First-principles data

Task: estimate the PET-OMat-S (machine-learned potential) result for Zr<sub>2</sub>TiRh<sub>3</sub> (Immm, no. 71).
Answer: cell volume per atom 17.3 A^3/atom

Task: estimate the r2SCAN result for Ta2Re3W2 (Cm).
Answer: cell volume per atom 15.9 A^3/atom

Task: estimate the PET-OMAD-S (machine-learned potential) result for ordered Bi<sub>2</sub>S<sub>1.5</sub>Se<sub>1.5</sub> (Pmc2<sub>1</sub>, no. 26).
Answer: cell volume per atom 25.7 A^3/atom

Q: What does MACE-MPA-0 (machine-learned potential) give for Ti12Fe3Co (C2/m)?
A: The cell volume per atom is 14.8 A^3/atom.

Experimentally, In2O3 (R-3c) has a volume of 12.61 Å³/atom (diffraction).
Task: estimate the PBEsol result for corundum-type diindium trioxide.
Answer: cell volume per atom 12.8 A^3/atom

Q: What does MACE-MPA-0 (machine-learned potential) give for Rb<sub>2</sub>Li<sub>2</sub>PbO<sub>4</sub> (C2/m, no. 12)?
A: The cell volume per atom is 15.2 A^3/atom.

Measurements on BaSnO3 (Pm-3m) find a volume of 13.87 Å³/atom (diffraction).
Q: What does SevenNet-l3i5+D3(BJ) (machine-learned potential) give for BaSnO3 (R-3)?
A: The cell volume per atom is 16.5 A^3/atom.

Q: What does BEEF-vdW give for CaZrAsPO<sub>8</sub> (Cm, no. 8)?
A: The cell volume per atom is 14.3 A^3/atom.

Task: estimate the r2SCAN result for Cs<sub>2</sub>CaCl<sub>4</sub> (I4/mmm, no. 139).
Answer: cell volume per atom 35.8 A^3/atom

Q: What does PBEsol give for YZrBi (P4/nmm)?
A: The cell volume per atom is 25.8 A^3/atom.

Q: What does HSE06 give for ordered In<sub>0.2</sub>Al<sub>0.8</sub>As<sub>0.6</sub>Sb<sub>0.4</sub> (Imm2, no. 44)?
A: The cell volume per atom is 26.4 A^3/atom.

Task: estimate the MACE-MPA-0 (machine-learned potential) result for RbPtO<sub>6</sub>I (P312, no. 149).
Answer: cell volume per atom 17.3 A^3/atom

Q: What does HISS give for Cs2PdTe2 (Pbam)?
A: The cell volume per atom is 38.2 A^3/atom.

Task: estimate the r2SCAN result for Co<sub>2</sub>ZnSi (P4/mmm, no. 123).
Answer: cell volume per atom 10.8 A^3/atom

Task: estimate the PBEsol result for ordered Zr<sub>0.5</sub>Ti<sub>0.5</sub>SiO<sub>4</sub> (I-4m2, no. 119).
Answer: cell volume per atom 10.3 A^3/atom

Experimentally, K2S3 (Cmc21) has a volume of 27.08 Å³/atom (diffraction).
Q: What does PBEsol give for dipotassium trisulfide (K<sub>2</sub>S<sub>3</sub>) (Cmc2<sub>1</sub>, no. 36)?
A: The cell volume per atom is 25.9 A^3/atom.

Task: estimate the r2SCAN result for ZrZnGa2 (P4/mmm).
Answer: cell volume per atom 16.5 A^3/atom

Task: estimate the PBEsol result for Zr<sub>3</sub>NbFe<sub>4</sub>P<sub>4</sub> (Pm, no. 6).
Answer: cell volume per atom 13.3 A^3/atom

Q: What does PBEsol give for Ag<sub>2</sub>GeS<sub>2</sub>Se (Cmc2<sub>1</sub>, no. 36)?
A: The cell volume per atom is 22.7 A^3/atom.

Q: What does HSE06 give for CsNaTe (P4/nmm, no. 129)?
A: The cell volume per atom is 40.7 A^3/atom.

Q: What does MEAM (force field) give for Pt<sub>2</sub>Cu (R-3m, no. 166)?
A: The cell volume per atom is 14.3 A^3/atom.

Q: What does PBEsol give for NbFe<sub>4</sub>Pt<sub>5</sub> (P4/mmm, no. 123)?
A: The cell volume per atom is 13.9 A^3/atom.

Q: What does PBEsol give for Pb<sub>2</sub>HgS<sub>2</sub>I<sub>2</sub> (C2/m, no. 12)?
A: The cell volume per atom is 31.5 A^3/atom.

Task: estimate the r2SCAN result for ordered Ta<sub>2.5</sub>Nb<sub>0.5</sub>S<sub>4</sub> (Pm, no. 6).
Answer: cell volume per atom 19.3 A^3/atom

Task: estimate the SevenNet-l3i5 (machine-learned potential) result for IrPdCo<sub>2</sub>Si<sub>2</sub> (P4mm, no. 99).
Answer: cell volume per atom 12.6 A^3/atom

Q: What does MACE-MPA-0+D3(BJ) (machine-learned potential) give for Ba<sub>3</sub>SrPBr<sub>5</sub> (Imm2, no. 44)?
A: The cell volume per atom is 36.7 A^3/atom.

Q: What does HSE06 give for Al4SnSiSe2 (I-4)?
A: The cell volume per atom is 25.0 A^3/atom.

Q: What does r2SCAN give for ScTi<sub>2</sub>NbC<sub>4</sub> (Imma, no. 74)?
A: The cell volume per atom is 10.9 A^3/atom.

Q: What does TPSS give for ordered In<sub>0.5</sub>Al<sub>0.25</sub>Ga<sub>0.25</sub>Ag<sub>3</sub> (I4/mmm, no. 139)?
A: The cell volume per atom is 17.5 A^3/atom.

Task: estimate the PET-OMat-S (machine-learned potential) result for Ag2SnTe3 (Fdd2).
Answer: cell volume per atom 34.5 A^3/atom

Q: What does PBEsol give for YSc<sub>8</sub> (I4/mmm, no. 139)?
A: The cell volume per atom is 24.3 A^3/atom.

Q: What does rSCAN give for ordered In<sub>0.5</sub>Al<sub>0.5</sub>P<sub>0.25</sub>As<sub>0.75</sub> (Cmm2, no. 35)?
A: The cell volume per atom is 24.8 A^3/atom.